Zr₂TiRh (#123)
functional: GAM
atomic volume: 19.2 Å3/atom

Zr₂Zn₂GaAl (#187)
functional: HSE06 hybrid DFT
heat of formation: -0.51 eV per atom

Cd₃Y₆Al₂In (#71)
functional: DFT (PBEsol)
computed energy gap: 0.00 eV

BaMgIn3 (I-4m2), +1% biaxial strain in the (001) plane, other dimensions held
functional: DFT (PBEsol)
remark: without LO-TO splitting
highest Γ-point phonon frequency: 191 cm^-1

Ti₂CSi MAX phase
functional: mBEEF
heat of formation: -0.83 eV per atom

delafossite AgAlO2 (R-3m)
functional: WC
atomic volume: 11.1 Å3/atom
experiment: AgAlO2 (P63/mmc): volume 11.09 Å³/atom (diffraction)

WHfS₃Se (#156)
functional: rVV10
bulk elastic modulus: 43 GPa

cubic boron arsenide (#216), +1% uniaxial strain along [001]
functional: PET-OMAD-S+D3(BJ) (machine-learned potential)
atomic volume: 13.4 Å3/atom
experiment: unstrained BAs (F-43m): volume 13.63 Å³/atom (diffraction)